DFT results

tetragonal HgAg₂I₄ (space group #121) by DFT-HSE06 => calculated band gap 2.34 eV [expt.: HgAg2I4 (I-4): band gap 2.45 eV (nanostructure, diffuse reflectance)]
cubic CaCdSi (space group #216), lattice fixed to that of CaMgSi by HSE12s => calculated band gap 0.91 eV
cubic Co₃PtN (space group #221), +2% biaxial strain in (001), no Poisson relaxation by r²SCAN+rVV10 => calculated band gap 0.00 eV
monoclinic Sr₃PN (space group #8) by PBE0 => calculated band gap 1.76 eV